Calculated properties

NbMo in Cmmm, No. 65 by r2SCAN+D3(BJ)+SOC => calculated energy gap 0.0 eV
Cd$_{2}$PCl, 2D slab by HSEsol => calculated energy gap 0.7 eV
Ca$_{2}$VN$_{3}$ in C2/c, No. 15, +1.5% biaxial strain in the (001) plane by GGA-PBEsol => calculated energy gap 1.7 eV
Li4PCl in R-3m, +1% biaxial strain in the (0001) plane by DFT-LDA => calculated energy gap 0.6 eV
Ca$_{2}$Sc$_{2}$CAs$_{2}$ in P$\bar{6}$m2, No. 187, +3.6% uniaxial strain along [0001] by RPBE => calculated energy gap 0.0 eV
Cs$_{2}$AgSbBr$_{6}$ double perovskite, -2% biaxial strain in the (001) plane by HSE06@PBE => calculated energy gap 1.4 eV; vs expt.: unstrained Cs2AgSbBr6 (double perovskite, Fm-3m): band gap 1.64 eV (indirect)
Ta2O5 in Cmmm, -2.4% uniaxial strain along [001] by HSE06@PBE => calculated energy gap 4.0 eV; vs expt.: unstrained Ta2O5 (phase not stated): band gap 4.2 eV (300 K)
NiAs-type TiTe by GGA-PBE => calculated energy gap 0.0 eV
TlGaAs$_{2}$ in P4/mmm, No. 123 by rev-vdW-DF2 => calculated energy gap 0.0 eV
wurtzite InN by HSE06 hybrid DFT => calculated energy gap 0.7 eV; vs expt.: band gap 0.7 eV (300 K, direct)
LuH$_{2}$ in Fm$\bar{3}$m, No. 225, on the lattice of LaH2 by GGA-PBEsol => calculated energy gap 0.0 eV; vs expt.: unstrained LuH2 (cubic fluorite, Fm-3m): band gap 0 eV (metallic, no gap)
TaTi$_{2}$Ni$_{2}$Si$_{3}$ in Pm, No. 6 by vdW-DF => calculated energy gap 0.0 eV
ordered Hg$_{0.4}$Zn$_{0.6}$S$_{0.8}$Se$_{0.2}$ in R3m, No. 160 by HSE06 hybrid DFT => calculated energy gap 1.4 eV
wurtzite CdTe by DFT-LDA => calculated energy gap 0.7 eV; vs expt.: CdTe (P63mc): band gap 1.47 eV (film, UV-Vis absorption)
WReS3Se, sheet by DFT-LDA => calculated energy gap 0.0 eV
SnPbHf$_{2}$O$_{6}$ in Amm2, No. 38, +1% biaxial strain in the (010) plane by HSE06@PBE => calculated energy gap 3.3 eV